First-principles data

DFT-r2SCAN run on cubic boron nitride, +1.2% shear strain between [110] and [001] finished: theoretical smallest direct gap = 9.326 eV [expt.: BN (hexagonal (h-BN), P63/mmc): smallest direct gap = 6.45 eV (film, doped, 300 K, photocurrent excitation spectroscopy)]